In experiments on unstrained TiO2 (P42/mnm), the volume is 10.39 Å³/atom (diffraction). Calculations on rutile TiO2 [P4_2/mnm, tetragonal] (+1.2% biaxial strain in the (100) plane) with Buckingham (force field) yield a cell volume per atom of 10.2 Å³ per atom.
Calculations on SiGe3C4 [P-43m, cubic] (-1% uniaxial strain along [001]) with GGA-PBEsol yield a cell volume per atom of 11.4 Å³ per atom.